Simulation summary

Q: What does r2SCAN+rVV10 give for wurtzite CdTe (space group P63mc) (+3% biaxial strain in the (0001) plane, other dimensions held)?
A: The mean electron effective mass is 0.08 m_e.
Experimentally, unstrained CdTe (F-43m) has an electron mass of 0.1 m_e (298 K).

Task: estimate the DFT-LDA result for ScBi₂AlO₆ (space group R3).
Answer: mean electron effective mass 0.97 m_e

Task: estimate the DFT (PBEsol) result for MgZnO2 (space group C2/m) (-3.6% uniaxial strain along [100]).
Answer: mean electron effective mass 0.28 m_e

Q: What does WC give for Sc₃InN₄ (space group Pm3̄m) (-0.8% isotropic strain within the (001) plane) (remark: doubtful: the result may have an error that comes from the set-up or the analysis)?
A: The mean electron effective mass is 0.28 m_e.

Q: What does DFT (PBEsol) give for hexagonal InGaO₃ (under biaxial strain of +2% in the (0001) plane, other dimensions fixed)?
A: The mean electron effective mass is 0.17 m_e.

Task: estimate the DFT (PBE) result for Al3GaSb2As2 (space group Pmm2).
Answer: mean electron effective mass 0.09 m_e

Q: What does DFT (PBEsol) give for LiAsO₃ (space group R3̄c) (under biaxial strain of +1.5% in the (0001) plane, other dimensions fixed)?
A: The mean electron effective mass is 0.42 m_e.

Task: estimate the PBE+D3(BJ) result for ZnSnO₂ (space group P4mm) (remark: doubtful).
Answer: mean electron effective mass 0.32 m_e

Task: estimate the DFT (PBE) result for Na2AuScF6 (space group Fm-3m).
Answer: mean electron effective mass 0.63 m_e

Q: What does r2SCAN meta-GGA give for HfZr₂TiO₈ (space group Cmm2) (-1.5% isotropic strain within the (001) plane) (remark: doubtful)?
A: The mean electron effective mass is 1.41 m_e.

Q: What does DFT-LDA give for Ga₇AlN₈ (space group Cm) (-1.5% axial strain along [010] at fixed cross-section)?
A: The mean electron effective mass is 0.19 m_e.

Task: estimate the DFT (PBE) result for CaTiO₃ (space group Amm2).
Answer: mean electron effective mass 0.80 m_e

Task: estimate the r2SCAN meta-GGA result for CdSnO₃ (space group R32).
Answer: mean electron effective mass 0.19 m_e

Q: What does DFT (PBE) give for KBiZr₂O₆ (space group Pmm2) (+3.6% [010] uniaxial strain) (remark: doubtful)?
A: The mean electron effective mass is 1.28 m_e.

Q: What does DFT (PBE) give for Cu2Al2Se3Te (space group C2)?
A: The mean electron effective mass is 0.11 m_e.

Q: What does DFT (PBEsol) give for K₃NbO₈ (space group I4̄2m)?
A: The mean electron effective mass is 2.19 m_e.

Task: estimate the r2SCAN+rVV10 result for MgTiGeO₅ (space group Amm2).
Answer: mean electron effective mass 1.12 m_e

Q: What does DFT (PBE) give for chalcopyrite MgSiP₂ (+1.6% [001] uniaxial strain)?
A: The mean electron effective mass is 0.36 m_e.

Task: estimate the DFT (PBEsol) result for Pb₂ZrSnO₆ (space group Amm2).
Answer: mean electron effective mass 0.33 m_e

Task: estimate the LAK result for RbMg4YAs4 (space group P2/m).
Answer: mean electron effective mass 0.37 m_e

Q: What does DFT (PBEsol) give for Na3AsSe3 (space group R3c) (on the lattice of Ag3AsSe3)?
A: The mean electron effective mass is 0.91 m_e.

Task: estimate the r2SCAN meta-GGA result for delafossite AgAlO2 (space group R-3m).
Answer: mean electron effective mass 0.49 m_e

Q: What does PBE+D3(BJ) give for WMoSe₂Te₂ (space group P3m1) (applied [112̄0]–[0001] shear of +6.75%) (remark: doubtful: the differences between the cells may be largely numerical noise or rounding)?
A: The mean electron effective mass is 0.48 m_e.

Task: estimate the GLLB-SC result for defect chalcopyrite CdGa2Se4 (space group I-4).
Answer: mean electron effective mass 0.17 m_e
In experiments on it, the electron mass is 0.14 m_e (single crystal, 13 K, analysis of measured exciton spectra).

Q: What does PBE+D3(BJ) give for Cs3SbAsCl9 (space group P3m1)?
A: The mean electron effective mass is 0.54 m_e.

Q: What does DFT (PBEsol) give for Mg₂Zn₂STe₃ (space group Pmm2)?
A: The mean electron effective mass is 0.15 m_e.

Task: estimate the DFT-LDA result for Sc2TaNbO8 (space group P2).
Answer: mean electron effective mass 1.91 m_e

Q: What does rSCAN give for YSc₂InN₄ (space group Pmm2) (under biaxial strain of +2% in the (001) plane, other dimensions fixed)?
A: The mean electron effective mass is 0.32 m_e.

Q: What does r2SCAN+D3(BJ) give for In₇GaTe₄Se₄ (space group Pm)?
A: The mean electron effective mass is 0.11 m_e.

Q: What does DFT-LDA give for Sr₃MgPtO₆ (space group R3̄c) (-0.8% [11̄00] uniaxial strain) (remark: doubtful)?
A: The mean electron effective mass is 3.34 m_e.

Q: What does DFT-LDA give for In₂GaAlN₄ (space group P3m1) (+1% isotropic strain within the (0001) plane)?
A: The mean electron effective mass is 0.10 m_e.

Task: estimate the DFT (PBE) result for GeTi₂O₆ (space group C222) (remark: doubtful).
Answer: mean electron effective mass 1.58 m_e